Computed values

SrTiO₃ in P4mm, no. 99 / HSE06 / calculated lowest direct bandgap 3.764 eV; vs expt.: SrTiO3 (cubic perovskite): smallest direct gap 3.75 eV (298 K, Gamma-Gamma)
CdZn5S6 in P3m1, at 0.5 GPa / HSE06@PBE / calculated lowest direct bandgap 2.657 eV
GeSb2Te4, sheet / LDA / calculated lowest direct bandgap 0.536 eV
PbTeO3 in P21/m, -1% uniaxial strain along [010] / r2SCAN+rVV10 / calculated lowest direct bandgap 2.632 eV
inverse perovskite LiSrH₃ / LAK / calculated lowest direct bandgap 3.600 eV
PbTiO₃ in Pm3̄m, no. 221, fixed PbHfO₃ cell / PBE0 / calculated lowest direct bandgap 3.571 eV
KBiO₂ in R3̄m, no. 166, at p = 7.5 GPa / HSE06@PBE / calculated lowest direct bandgap 2.852 eV
Ga₄TeSe₃ in P3m1, no. 156, (0001) plane strained biaxially by -1% / PBE0@PBE / calculated lowest direct bandgap 2.074 eV
cinnabar HgTe / HSEsol / calculated lowest direct bandgap 0.894 eV; vs expt.: HgTe (F-43m): band gap 0 eV (a semimetal, at an unstated temperature)
ZnO in P63mc / HSE06@PBE / calculated lowest direct bandgap 2.361 eV; vs expt.: ZnO (wurtzite, P63mc): band gap 3.37 eV (bulk)
Ge3Si3N8 in P-6 / PBE / calculated lowest direct bandgap 3.268 eV
HfO2 in P42/nmc, -2% biaxial strain in the (110) plane / HSE06@PBE / calculated lowest direct bandgap 6.422 eV; vs expt.: unstrained HfO2 (monoclinic, P21/c): smallest direct gap 5.61 eV (powder, 300 K, diffuse reflectance)